DFT results

Formula  Symmetry  System  experiment  Theory  Volume [Å³/atom]
Fe4O3(PO4)2  P-1  -  -  PBE  14.0
Lu2W3O12  R32  -  -  PBE  21.5
sodium hydroxide (NaOH)  Amm2  -  NaOH (P21/m): volume 10.98 Å³/atom (diffraction)  r²SCAN+rVV10  9.3
FrCsSe2  Imm2  -  -  r2SCAN  50.3
ScCr4N5  I4/m  -  -  r²SCAN+rVV10  9.3
LiAl3P2S2  F-43m  -  -  r2SCAN  19.9
Lu4FeC3  Pm-3m  -  -  r2SCAN  15.9
ZrFeH3  Cmcm  -  -  PBEsol  7.7
lanarkite (monobasic lead sulfate)  -  -  volume 15.39 Å³/atom (diffraction)  r2SCAN  15.7
chalcocyanite (copper(II) sulfate)  -  -  volume 11.36 Å³/atom (diffraction)  r²SCANh  11.3
K2AgVS4  Fddd  no spin  K2AgVS4 (Fddd): volume 26.18 Å³/atom (diffraction)  r²SCAN+rVV10  25.3
CoPtRh2O6  Cmmm  -  -  r²SCAN+U  11.0
ReCoNi4  P-6  -  -  r2SCAN  11.1
TlPO4  Cmcm  -  volume 12.73 Å³/atom (diffraction)  HSE06  13.2
K2ScH4  I4/mmm  -  -  r2SCAN  16.7
Hf2N2Te  I4/mmm  -  -  r²SCAN+rVV10  16.9
AgSbI6  P-31c  -  -  r²SCAN+rVV10  36.7
FeOCl-type zirconium nitride iodide  -  -  -  vdW-DF-cx  24.0
gamma′-Pt3Al  -  -  -  PBE  15.1
CsLiHgS2  Cmme  -  -  r2SCAN  26.2
LaCuSeS  P21/c  -  -  r2SCAN  21.8
LiHgInPb  Pmm2  -  -  r2SCAN  24.6
Cu2MgTiO4  Pnnm  non-spin-polarized  -  r2SCAN  11.3
CaMg4ZnP4  P3m1  -  -  r2SCAN  19.7